crystal, symmetry, functional, remark, a [Å], measured
AgNCO, Cmcm, rVV10, doubtful, 3.726, "a = 3.88, b = 10.752, c = 5.804 Å (crystal structure redetermination, on the paper's own axes)"